PBE run on cubic TiBaO3 (space group #221) finished: mean atomic volume = 13.1 Å³/atom; vs experiment: volume = 13.14 Å³/atom (298 K, diffraction)
PET-OMAD-S (machine-learned potential) run on Al4PAs2Sb (space group Pm), -0.75% biaxial strain in the (010) plane finished: mean atomic volume = 23.4 Å³/atom